Formula  Symmetry  System  Method  Remark  Result  measured
orthorhombic NiCu₂  #63  -  PBEsol  -  calculated band gap 0.00 eV  -
tetragonal Pd₂Co₃Pt₂Ni  #119  -1.5% biaxial strain in the (100) plane  r2SCAN  -  magnetic moment 1.10 μB per atom  -
monoclinic ordered LaTa₀.₅Nb₀.₅O₄  #3  -  r2SCAN  -  volume 13.8 Å³ per atom  -
tetragonal CsRbHgTe  #93  -  r2SCAN  -  hole mass (harmonic mean over directions) 0.868 m_e; energy relative to the F-43m order -5.057 meV/atom  -
KLiZnO2  C2/m  +2.4% uniaxial strain along [001]  SevenNet-l3i5 (machine-learned potential)  -  energy relative to the unstrained cell 2.190 meV/atom; uniaxial stress, positive in tension 2.161 GPa  -
orthorhombic K₂FeSe₂  #72  -  PBEsol  -  lowest optical phonon at the zone centre (negative if imaginary) 57.18 cm⁻¹  -
orthorhombic Na₂MnS₂  #72  -  HISS  not the ground state  magnetic moment 1.00 μB per atom  -
MgMn4Se2Te3  I-4m2  spins alternating (110) planes  HSE06  -  calculated band gap 2.79 eV  -
tetragonal Sc₅Cu₄Al  #123  -  PET-OMat-S (machine-learned potential)  without LO-TO splitting  highest zone-center phonon 275 cm⁻¹  -
monoclinic GeCu₃O₄  #7  -  optPBE-vdW  -  magnetic moment 0.12 μB per atom  -
orthorhombic KCO₂H  #63  -  r2SCAN  -  onset of strong absorption (10 per μm) 6.015 eV; reflectance at 589 nm 4.778 %; refractive index at 589 nm 1.560; extinction coefficient at 589 nm 0.000; refractive index at 193 nm 1.999; extinction coefficient at 193 nm 0.669  -
tetragonal AgCuBi  #139  -  PBEsol+D3(BJ)  -  volume 18.6 Å³ per atom  -
monoclinic HfPtTe₄  #10  on the lattice of TiPtTe4  HSE06+D3(BJ)  -  calculated band gap 0.00 eV  -
Te  P212121  -  rev-vdW-DF2  -  volume 33.6 Å³ per atom  Te (P3121): volume 33.94 Å³/atom (diffraction)
cubic LiAlC₄N₄  #215  -  PBEsol  doubtful  hole mass (harmonic mean over directions) 3.644 m_e  -
orthorhombic Nb₂WReS₈  #25  on the lattice of Nb2WReSe8  r2SCAN+rVV10  -  bulk modulus 27 GPa  -
trigonal NaTlZn₂P₂  #164  -  PBEsol  -  density 5.440 g/cm³; mean distance to the nearest neighbour 2.623 Å; lattice constant a 3.997 Å; lattice constant c 9.267 Å; mean distance from the Na site to its 18 nearest neighbours 3.444 Å  -
MnMoAs2  Pmn21  spins up-down-up-down  r2SCAN  -  density of states within about 0.4 eV of the Fermi level 0.560 states/eV per atom; largest spin moment on one atom 3.402 μB  -
HfCuSn  P63/mmc  -  HSE06  without LO-TO splitting  highest zone-center phonon 214 cm⁻¹  -
RuMn2Al3  P4/mmm  -  PBEsol  -  formation energy -0.36 eV per atom  -
InSiTe₃  -  2D form, +3% biaxial strain in its plane  evGW0@r2SCAN  -  calculated smallest direct gap 2.100 eV  -
tetragonal ScTiFe₂C  #123  -  PBEsol  doubtful  density 5.965 g/cm³; mean distance to the nearest neighbour 2.104 Å  -
tetragonal sodium metaniobate  #99  +1.8% shear strain between [001] and [110]  r2SCAN  -  energy relative to the unstrained cell 0.381 meV/atom; shear stress 0.567 GPa  -
cubic YGaBr₆  #225  -  SevenNet-l3i5 (machine-learned potential)  -  volume 41.1 Å³ per atom  -